crystal & symmetry & experiment & functional & Poisson's ratio (Voigt–Reuss–Hill average) & longitudinal sound speed in the polycrystalline material [km s⁻¹] & polycrystalline transverse sound velocity [km s⁻¹] & Debye temperature from elastic wave velocities [K] \\
\hline
rock-salt CaS & Fm-3m & - & GGA-PBEsol & 0.223 & 6.633 & 3.961 & 462.9 \\
LiI & Fm-3m & Poisson's ratio 0.261 (rock salt, single crystal, 295 K, Hill average of single-crystal constants, ultrasonic pulse), longitudinal speed of sound 2.85 km/s (298 K), transverse speed of sound 1.608 km/s (isotropic speed), Debye temperature 179.8 K (rock salt, single crystal, 295 K, from elastic constants, from Hill average velocities, ultrasonic pulse) & GGA-PBEsol & 0.228 & 3.145 & 1.866 & 208.5 \\